DFT results

La2TiGaO6 (P4/mmm) / HSE06 / net magnetization: 0.09 μB/atom
trigonal Pt3S2Se4 (#164), uniaxial strain ∥ [11-20]: +1.5%, transverse dimensions constant / PBE+D3(BJ) / avg. NN distance rNN: 2.476 Å / shortest Pt nearest-neighbour distance: 2.436 Å / longest Pt bond length in the first coordination shell: 2.523 Å
rocksalt PbTe / PBEsol / mean atomic volume: 33.5 Å3/atom; vs measured: volume = 33.90 Å³/atom (diffraction)
tetragonal HfZr3Au6In6 (#121), -1.6% isotropic strain within the (001) plane / r²SCAN / mean atomic volume: 19.7 Å3/atom
NaLiAu2Ge2 (Imm2), +2.4% biaxial strain in the (100) plane / r²SCAN / lattice parameter along the a axis: 4.205 Å / cell parameter along the b axis: 7.098 Å / c-axis lattice parameter: 7.778 Å / density: 8.142 g/cm³ / avg. NN distance rNN: 2.692 Å / shortest Li nearest-neighbour distance: 2.972 Å
GeSi3O8 (Immm), +1.5% biaxial strain in the (010) plane / rigid-ion Morse (force field) / energy relative to the unstrained structure: 6.999 meV atom⁻¹ / mean in-plane normal stress in the tension-positive convention: 8.464 GPa
trigonal Rb2ZnNiCl6 (#164) / rSCAN (remark: doubtful: it includes the strain energy of another functional's geometry) / E_f: -1.62 eV atom⁻¹
orthorhombic NaV2O5 (#63) / MACE-MPA-0 (machine-learned potential) / mean atomic volume: 15.2 Å3/atom; vs measured: NaV2O5 (Pmmn): volume = 12.12 Å³/atom (diffraction)
trigonal Ge3Si2C (#156) / GFN1-xTB (tight binding) / mean atomic volume: 19.9 Å3/atom
1T-TiS2, -1% isotropic strain within the (0001) plane / LDA (remark: without LO-TO splitting) / maximum zone-center phonon frequency (no LO-TO splitting): 397 cm^-1
orthorhombic perovskite BaTiO3 / GW (G₀W₀@PBE) / theoretical minimum direct energy gap: 4.085 eV; vs measured: BaTiO3 (tetragonal, P4mm): smallest direct gap = 3.05 eV (single crystal, 298 K, from k^2 extrapolation, optical absorption edge)
cubic SrH2 (#225) / PBE / mean atomic volume: 16.9 Å3/atom; vs measured: SrH2 (Pnma): volume = 14.93 Å³/atom (293 K, diffraction)
K2NiF4 (I4/mmm) / PBE / lattice parameter along the a axis: 4.065 Å / c-axis lattice parameter: 13.23 Å / density: 3.233 g/cm³ / avg. NN distance rNN: 2.212 Å / shortest Ni nearest-neighbour distance: 2.024 Å / longest Ni bond length in the first coordination shell: 2.033 Å; vs measured: a = 4.006, c = 13.076 Å (K2NiF4 type, 298 K)
CdNiCl4, 2D sheet / r2SCAN+rVV10 / CBM depth below vacuum: 5.08 eV
tetragonal ThGeSe (#139), uniaxially strained by -2.4% along [100] / r²SCAN / mean atomic volume: 24.0 Å3/atom
InS, sheet, +1.6% uniaxial strain in its plane, at right angles to a shortest lattice vector / LDA / energy relative to the unstrained structure: 1.458 meV atom⁻¹ / σ2D (uniaxial, tensile positive): 0.934 N/m